First-principles data

When Si3GeSn2 (P3m1) (-2.25% biaxial strain in the (0001) plane) is calculated with MACE-MPA-0 (machine-learned potential), the strain energy E_s is 9.815 meV atom⁻¹ and the mean in-plane stress σ_∥ (positive = tensile) is -2.780 GPa.
We ran DD-r2SCANH on Bi2VSbO8 (I-4, tetragonal) (at 20 GPa) and found that its computed energy band gap is 3.25 eV.
We ran r2SCAN+rVV10 on Sn3Se4TeS (Cm) (on the lattice of Pt3Se4TeS) and found that its mean NN distance is 2.610 Å and its Sn-site bond length averaged over the 6 nearest neighbours is 2.664 Å.
We ran SevenNet-l3i5 (machine-learned potential) on Zr5TaIr2 (P-4m2, tetragonal) and found that its VRH shear modulus G is 23.30 GPa, its Young's modulus (Voigt–Reuss–Hill average) is 66.22 GPa, its stiffness matrix element C11 is 160.5 GPa, its stiffness matrix element C12 is 117.2 GPa, its stiffness matrix element C13 is 130.7 GPa and its stiffness matrix element C33 is 195.4 GPa.
We ran DFT-r2SCAN on Ta3W6NbMo2 (Immm, orthorhombic) and found that its V/N is 16.4 Å³/atom.
When NaLiCdTiO4 (I-4, tetragonal) is calculated with DFT-PBEsol (remark: without LO-TO splitting), the highest-frequency Γ mode without LO–TO splitting is 723 1/cm.
When CdHg6Te7 (R3m) is calculated with DFT-PBEsol (remark: without LO-TO splitting), the highest-frequency Γ mode without LO–TO splitting is 149 1/cm.
When Mg3Te2S (Cc, monoclinic) (+1.5% biaxial strain in the (001) plane, other dimensions held) is calculated with DFT-HSE06, the computed smallest valence-to-conduction band gap at the same k-point is 2.986 eV.
We ran HISS on AgZn2InO4 (I-42m, tetragonal) and found that its V/N is 13.6 Å³/atom.
When Ta4WRu (P4/mmm, tetragonal) is calculated with MACE-MPA-0 (machine-learned potential), the VRH shear modulus G is 92.51 GPa, the Young's modulus (Voigt–Reuss–Hill average) is 250.5 GPa, the stiffness matrix element C11 is 426.4 GPa, the stiffness matrix element C12 is 226.3 GPa, the stiffness matrix element C13 is 212.1 GPa and the stiffness matrix element C33 is 420.3 GPa.
When Y2TeSeF2 (C2/m, monoclinic) (+1% biaxial strain in the (010) plane, other dimensions held) is calculated with DFT-HSE06, the computed smallest valence-to-conduction band gap at the same k-point is 1.667 eV.
We ran SCAN on InGaPSb (Pmm2) (+3% uniaxial strain along [100], other dimensions held) and found that its computed energy band gap is 0.00 eV.
We ran PET-MAD-S 1.6+D3(BJ) (machine-learned potential) on Li3MoO3F3 (R3, rhombohedral) (+2% biaxial strain in the (0001) plane, other dimensions held) and found that its strain energy E_s is 4.037 meV atom⁻¹ and its mean in-plane stress σ_∥ (positive = tensile) is 3.034 GPa.
We ran DFT-HSE06 on YCr2GeSi (I4mm, tetragonal) (remark: not the ground state) and found that its average DOS within approximately ±0.2 eV of the Fermi level is 0.312 states/eV per atom, its degree of spin polarisation around E_F is -0.89 % and its largest local magnetic moment (spin contribution) is 3.413 μB.
When Fr2Na3Cl5 (C2/m, monoclinic) is calculated with r2SCAN+SOC, the computed smallest valence-to-conduction band gap at the same k-point is 5.000 eV.
When Cd3ZnS2Te2 (P3m1) (at 6 GPa) is calculated with DFT-r2SCAN, the wavenumber of the lowest-lying optical phonon at the Brillouin zone centre (negative if imaginary) is 10.92 1/cm.
We ran DD-r2SCANH on KNa3SiCN4 (Cm, monoclinic) and found that its computed energy band gap is 3.58 eV.
When KAg2Cu3P2 (R-3m, rhombohedral) is calculated with r2SCAN+rVV10, the V/N is 18.1 Å³/atom.
When YIr (Pm-3m) is measured, the volume is 19.65 Å³/atom (diffraction). When YIr (P63/mmc) is calculated with r2SCAN+D3(BJ), the V/N is 22.5 Å³/atom.
We ran DFT (LDA) on Sc2NbSi2 (P4/mbm, tetragonal) and found that its average DOS within approximately ±0.2 eV of the Fermi level is 0.741 states/eV per atom.
We ran DFT-PBEsol on InB2NSb2 (Cm, monoclinic) and found that its wavenumber of the lowest-lying optical phonon at the Brillouin zone centre (negative if imaginary) is -46.93 1/cm.
When Sc2AlN3 (Immm) (-1.5% uniaxial strain along [001], other dimensions held) is calculated with DFT-HSE06, the computed smallest valence-to-conduction band gap at the same k-point is 2.881 eV, the strain energy E_s is 3.860 meV atom⁻¹ and the tension-positive uniaxial stress is -7.752 GPa.
When Na2GeBr2Cl2 (Cmmm) (+2% uniaxial strain along [010]) is calculated with DFT-r2SCAN, the maximum distance from Br to its first-shell neighbors is 3.033 Å and the mean strain normal to the load axis is -0.311 %.
We ran DFT-PBEsol on VTaP2 (Imm2, orthorhombic) (on the lattice of VMoP2) and found that its computed energy band gap is 0.00 eV.